When MgPd₂Ag in C2/m is calculated with r²SCAN+D3(BJ), the volume is 15.5 Å³ per atom.
We ran HSE06 on BaPtInSn₂ in Imm2 and found that its volume is 27.0 Å³ per atom.
We ran r2SCAN on SnSi₃Ge₄ in P3m1 (P = 1.5 GPa) and found that its volume is 22.6 Å³ per atom.
We ran LDA on cubic zirconium monocarbide (+1.5% biaxial strain parallel to (110)) and found that its volume is 12.8 Å³ per atom. Experimentally, unstrained ZrC (Fm-3m) has a volume of 12.98 Å³/atom (298 K, diffraction).
When WO₃ (tungstic oxide) in P4̄2₁m (+0.75% biaxial strain parallel to (001)) is calculated with B3LYP, the volume is 14.3 Å³ per atom. As measured, unstrained WO3 (P21/c) has a volume of 13.22 Å³/atom (diffraction).
When Sc₇InO₁₂ in Pm is calculated with vdW-DF2, the volume is 11.4 Å³ per atom.
When SrTiSi₂O₇ in Cmcm (uniaxial [001] strain of +1.5%) is calculated with rigid-ion Morse (force field), the volume is 12.4 Å³ per atom.
We ran PBEsol on Ag₃AsO₄ (silver orthoarsenate) in P4̄3n (+1% biaxial strain parallel to (001)) and found that its volume is 14.2 Å³ per atom. Experiment gives unstrained Ag3AsO4 (P-43n) a volume of 14.31 Å³/atom (diffraction).
When Pt5S3Se5Te2 in P3m1 (-2% biaxial strain in the (0001) plane) is calculated with rVV10, the volume is 21.9 Å³ per atom.
When GaAl₄N₃As₂ in R3m is calculated with r2SCAN, the volume is 15.2 Å³ per atom.
When InAl₃P₂SbAs in Amm2 is calculated with rVV10, the volume is 25.2 Å³ per atom.
We ran SG4 on Zr₄AgGa in I422 and found that its volume is 20.2 Å³ per atom.
We ran r2SCAN on PtSiP2 in P-4m2 and found that its volume is 18.3 Å³ per atom.
We ran EAM (force field) on TaCu₅ in P6̄2m and found that its volume is 12.4 Å³ per atom.
We ran r2SCAN on GaB₃As₃Sb in P3m1 and found that its volume is 16.9 Å³ per atom.
We ran PBEsol on K₅AuI₄ in C2/m and found that its volume is 41.7 Å³ per atom.
When Ta₂CrFe in Fm3̄m (+2% biaxial strain parallel to (001)) is calculated with r2SCAN, the volume is 14.7 Å³ per atom.
When Ag₂TiF₆ (silver hexafluorotitanate) in P3̄1m is calculated with AM05, the volume is 14.7 Å³ per atom.
We ran PBEsol on K₂MnCl₄Br₂ in I4/mmm (+2.4% biaxial strain parallel to (001)) and found that its volume is 26.6 Å³ per atom.
When Sc₃InN₄ in Pm3̄m (P = 5 GPa) is calculated with r2SCAN, the volume is 11.5 Å³ per atom.
We ran AM05 on Ca3CoC4 in C2/m and found that its volume is 15.0 Å³ per atom.
When MgIn2HfO6 in R3 (-1.5% uniaxial strain along [11-20]) is calculated with SevenNet-l3i5 (machine-learned potential), the volume is 12.4 Å³ per atom.
When RhAu in I4₁/amd is calculated with r2SCAN, the volume is 15.7 Å³ per atom.
We ran CHGNet 0.3.0 (machine-learned potential) on T′-lanthanum copper oxide in I4/mmm (-2.25% biaxial strain parallel to (100)) and found that its volume is 14.3 Å³ per atom. In experiments on unstrained La2CuO4 (Cmce), the volume is 13.63 Å³/atom (diffraction).
When Rb2TiCl6 in P-3m1 is calculated with PBEsol, the volume is 26.6 Å³ per atom. When Rb2TiCl6 (Fm-3m) is measured, the volume is 27.13 Å³/atom (diffraction).
We ran HISS+SOC on Sc2ZnGeO6 in R3 and found that its volume is 10.7 Å³ per atom.
We ran B1WC on Mg2HgPb in Fm-3m and found that its volume is 22.5 Å³ per atom.
We ran r2SCAN on TiMnAu4 in C2/m and found that its volume is 16.9 Å³ per atom.
We ran r2SCAN on BaRaCaSeO₆ in F4̄3m and found that its volume is 14.1 Å³ per atom.
We ran SevenNet-l3i5 (machine-learned potential) on CsRb₂Au₃Bi₂ in R3̄m and found that its volume is 37.8 Å³ per atom.
We ran rVV10 on SnGe₃S₃Te in Pm and found that its volume is 25.6 Å³ per atom.
We ran PBEsol on MnFe₂Co₃ in P4/mmm and found that its volume is 11.1 Å³ per atom.